First-principles data

compound, space group, method, remark, calculated bandgap [eV], experimental value
BaZrN2, "P4/nmm, #129", r²SCAN, -, 1.44, "band gap 1.97 eV (polycrystal, optical absorption edge)"
Y3Ga3Al2SnO14, "P321, #150", DD-RSH-CAM with spin-orbit coupling, -, 7.01, -
SrYSi4N7, P63mc, DD-r2SCANH with spin-orbit coupling, -, 4.98, -
LuMoO4, "C2/c, #15", HSE, -, 1.46, -
CsDyO2, "P6_3/mmc, #194", HSE, 4f levels left out, 4.18, -
Ag3InGa2Se6, "I-4, #82", HSE, -, 1.26, -
ordered Ge0.25Si0.75, "I-42d, #122", r²SCAN, -, 0.75, -
NdCu3S3, R-3, HSE, 4f levels left out, 2.00, -
HgRuO4, "P2/c, #13", HSE, -, 1.05, -
MgBe2Te3, "Cmc2_1, #36", r2SCAN+rVV10, -, 2.79, -
pyrite-type GeN2, -, DD-RSH-CAM with spin-orbit coupling, -, 4.09, -
Y5SnTe4, "I4/m, #87", r2SCAN+rVV10, -, 0.00, -